DFT results

BHf3Te2Ti3 [P-62m] by r2SCAN meta-GGA -> atomic volume 18.0 Å³/atom
CaHf4O9 [P-1] by r2SCAN meta-GGA -> atomic volume 11.8 Å³/atom
Al8BeCo3O16 [P6_3mc] by r2SCAN+U -> atomic volume 9.2 Å³/atom
F12MgTa2 [I4_1/amd] by r2SCAN meta-GGA -> atomic volume 16.6 Å³/atom
Cs2Ba4Ag20Au3 [R3m] by r2SCAN+rVV10 -> atomic volume 24.2 Å³/atom
GaSbTa [P4/nmm] by r2SCAN meta-GGA -> atomic volume 19.1 Å³/atom
FeNi5Si [P4/mmm] by r2SCAN meta-GGA -> atomic volume 11.4 Å³/atom
C-type O3Y2 by r2SCAN meta-GGA -> atomic volume 14.9 Å³/atom; vs experiment: volume 14.89 Å³/atom (diffraction)
S2SnSr [R-3m] by r2SCAN+rVV10 -> atomic volume 26.1 Å³/atom
Al2BeN4Sn [Pmn2_1] by HSEsol -> atomic volume 10.5 Å³/atom
Fe2O5Y [Cmc2_1] by r2SCAN+U -> atomic volume 13.0 Å³/atom
Cr2CsSb4Sn7V7 [Cmmm] by r2SCAN+rVV10 -> atomic volume 23.2 Å³/atom
Fe6GaRu7 [R-3] by r2SCAN meta-GGA -> atomic volume 13.1 Å³/atom
Al3As6In4LiTe2 [P-4m2] by r2SCAN+rVV10 -> atomic volume 26.9 Å³/atom
LiO4Re [C2/m] by r2SCAN meta-GGA -> atomic volume 13.6 Å³/atom; vs experiment: LiO4Re (P-1): volume 14.47 Å³/atom (diffraction)
CsIrPtSi2 [I-4m2] by r2SCAN meta-GGA -> atomic volume 24.4 Å³/atom